Simulation summary

formula, space group, case, observed, theory, remark, result
tetragonal Mg-Sc-Rh compound Mg3Sc4Rh, #123, -, -, SevenNet-l3i5 (machine-learned potential), -, minimum optical phonon frequency ω_min at the Γ point (imaginary modes negative) 50.82 cm⁻¹
monoclinic ordered Zr0.5Ti0.5Si2, #12, -, -, DFT-HSE06, -, formation enthalpy -0.35 eV per atom
rhombohedral ordered Sn0.25Si0.75, #166, (0001) plane strained biaxially by +1.5%, -, CHGNet 0.3.0 (machine-learned potential), -, elastic strain energy 1.868 meV per atom; half-trace of the in-plane stress tensor (compression negative) 1.000 GPa
orthorhombic Ru-Co-Al compound RuCoAl2, #65, -, -, DFT-r2SCAN, -, ρ(300 K) 5.6 μΩ·cm
InO, I4/mmm, +1% biaxial strain in the (001) plane, -, DFT-PBEsol, -, elastic strain energy 1.832 meV per atom; half-trace of the in-plane stress tensor (compression negative) 1.707 GPa
ZrPd2Zn, I4/mmm, -, -, DFT-r2SCAN, -, mean atomic volume 16.0 Å³ per atom
CaB2O4, Cccm, -, -, DFT-r2SCAN, -, static dielectric constant 7.7
orthorhombic ordered Sn0.4Si0.2Ge0.4, #44, -, -, SevenNet-l3i5 (machine-learned potential), -, formation enthalpy 0.06 eV per atom
monoclinic InAlTeS2, #8, -, -, r2SCAN+rVV10, -, formation enthalpy -0.73 eV per atom
monoclinic CsRbPb2STe2, #8, shear strain of +5.4% between the [001] and [010] directions, -, DFT-r2SCAN, without LO-TO splitting, highest phonon wavenumber at q = 0 (without LO–TO splitting) 228 cm⁻¹
rhombohedral Zr-Ti-Al compound Zr2Ti3Al, #166, -, -, DFT-PBEsol, -, Voigt-Reuss-Hill Poisson ratio ν_VRH 0.345; aggregate compressional wave velocity V_P 5.508 km/s; S-wave velocity of the polycrystalline material 2.678 km/s; Debye temperature derived from elastic moduli 339.1 K
rhombohedral AlBN2, #160, uniaxial strain ε = -1.5% along [0001], -, DFT-HSE06, -, calculated lowest direct bandgap 5.277 eV
tetragonal Sc-Cu-Sn compound Sc2CuSn, #123, -, -, DFT-PBEsol, -, c13 77.44 GPa; c33 108.3 GPa; c44 50.62 GPa; polarization-averaged intraband plasma energy 3.285 eV; free-carrier plasma energy in the ab plane 3.721 eV; intraband plasma energy for polarisation parallel to the c axis 2.163 eV
cubic antiperovskite Mg3NAs, -, -, -, DFT-r2SCAN, -, calculated E_gap 2.08 eV
rhombohedral Y2Si (yttrium silicide), #166, -, -, DFT-HSE06, -, mean atomic volume 30.1 Å³ per atom
trigonal TiPt2S3Se3, #156, -, -, rVV10, -, bulk modulus 44 GPa
monoclinic ordered Ga0.4Al0.6As, #8, "-2.4% strain along the [100] axis, no transverse cell relaxation", -, DFT-HSE06, -, mean nearest-neighbor separation 2.428 Å; minimum distance from Al to its nearest neighbors 2.425 Å; longest Al bond length in the first coordination shell 2.446 Å
tetragonal ordered PbS0.2Se0.6Te0.2, #107, -, -, DFT-HSE06, -, calculated lowest direct bandgap 0.859 eV
Ag2SeI4, I4/m, -, -, GFN1-xTB (tight binding), -, c13 10.50 GPa; c33 36.94 GPa; c44 4.35 GPa; Voigt-Reuss-Hill Poisson ratio ν_VRH 0.268; aggregate compressional wave velocity V_P 1.959 km/s; S-wave velocity of the polycrystalline material 1.103 km/s
tetragonal ordered Hg0.5Zn0.5O, #122, -, -, DFT-r2SCAN, -, mean atomic volume 14.4 Å³ per atom
Na2CaSbH, P4/mmm, -, -, DFT (LDA), -, mean atomic volume 20.3 Å³ per atom
tetragonal FrRbK2OI2, #107, -, -, DFT-PBEsol, -, minimum optical phonon frequency ω_min at the Γ point (imaginary modes negative) 30.97 cm⁻¹; mean electronic dielectric constant ε_∞ 3.200; static refractive index n(0) averaged over directions 1.789
Co3IrGe4, Pm, -, -, PET-OMat-S (machine-learned potential), doubtful: it relaxed to a cell whose proportions differ from the given one's by over 8%, S-wave velocity of the polycrystalline material 2.351 km/s; Debye temperature derived from elastic moduli 325.8 K
wurtzite-derived Mg2PN3, -, -, "a = 9.705 Å (powder X-ray diffraction, on the paper's own axes)", DFT-r2SCAN, -, unit cell dimension a 9.723 Å; length of lattice vector b 5.653 Å; unit-cell edge length c 4.707 Å; ρ_calc 3.122 g cm⁻³; mean nearest-neighbor separation 1.780 Å; mean separation ⟨d⟩ between phosphorus and its 4 closest neighbors 1.653 Å